First-principles data

Crystal	Symmetry	System	Theory	Remark	Result	experiment
MoSSe	P$\bar{6}$m2, No. 187	-2.4% uniaxial strain along [1-100], other dimensions held	PBE+D3(BJ)	without LO-TO splitting	highest phonon wavenumber at q = 0 (without LO–TO splitting) 462 cm⁻¹	MoSSe (P3m1): highest zone-centre phonon = 442 cm⁻¹ (film, 1 layer, 10 K, Raman)
PbMnBaSb	Imm2, No. 44	on the lattice of BaMnPbBi	DFT-PBE	-	theoretical band-gap energy 0.00 eV	-
GeSb$_{2}$S$_{4}$	R$\bar{3}$m, No. 166	-	rVV10	-	electronic DOS in a window of about ±0.2 eV centered on the Fermi energy 0.451 states/eV per atom; ΔE (vs. R3m phase) 225.6 meV per atom	-
ordered SrHf$_{0.5}$Ti$_{0.5}$O$_{3}$	P4/mmm, No. 123	-2% uniaxial strain along [100]	DFT-PBEsol	doubtful	orientationally averaged effective hole mass (harmonic average) 1.200 m_0	-
trigonal GeSb$_{4}$Te$_{7}$	-	-2.4% biaxial strain in the (0001) plane	r2SCAN+rVV10	-	lattice parameter a 4.172 Å; lattice parameter c 24.73 Å; theoretical density 6.472 g/cm³; mean NN distance 2.984 Å; min. Sb–1NN distance 2.973 Å; largest Sb–ligand distance in the first coordination shell 3.160 Å	unstrained GeSb4Te7 (trigonal layered 147 phase, P-3m1): a = 4.23, c = 23.82 Å (single crystal, 300 K, powder XRD); unstrained GeSb4Te7 (trigonal, P-3m1): density = 6.503 g/cm³ (calculated from lattice parameters)
GeBiSbSe$_{4}$	R3m, No. 160	-	rev-vdW-DF2	doubtful: the gap is so narrow that the bands may be inverted	conduction-band effective mass 0.17 m_0	-
fluorite-type NiSi$_{2}$	-	-1.2% biaxial strain in the (001) plane	DFT-PBE	-	electronic DOS in a window of about ±0.2 eV centered on the Fermi energy 0.301 states/eV per atom; Fermi velocity averaged over the Fermi surface 6.717 10⁵ m/s; ΔE vs. the undeformed cell 1.696 meV per atom; average of the two in-plane principal stresses (tension taken as positive) -1.541 GPa	-
antiperovskite AlSc$_{3}$N	-	-	PET-OMat-S (machine-learned potential)	-	enthalpy of formation -1.11 eV/atom	-
Fe$_{3}$SiO$_{5}$	Pmn2$_{1}$, No. 31	-	DFT-r2SCAN	-	magnetization M 0.00 μB per atom	-
ZrO2	Pbcn	-	rigid-ion Morse (force field)	-	volume per atom 12.6 A^3/atom	ZrO2 (P21/c): volume = 11.88 Å³/atom (diffraction)
W3MoTe8	Pm	at 0.5 GPa	PBE+D3(BJ)	-	volume per atom 24.3 A^3/atom	-
luzonite-type Ga$_{0.75}$In$_{0.25}$N	-	-	PET-MAD-S 1.6 (machine-learned potential)	-	bulk modulus B 175 GPa	-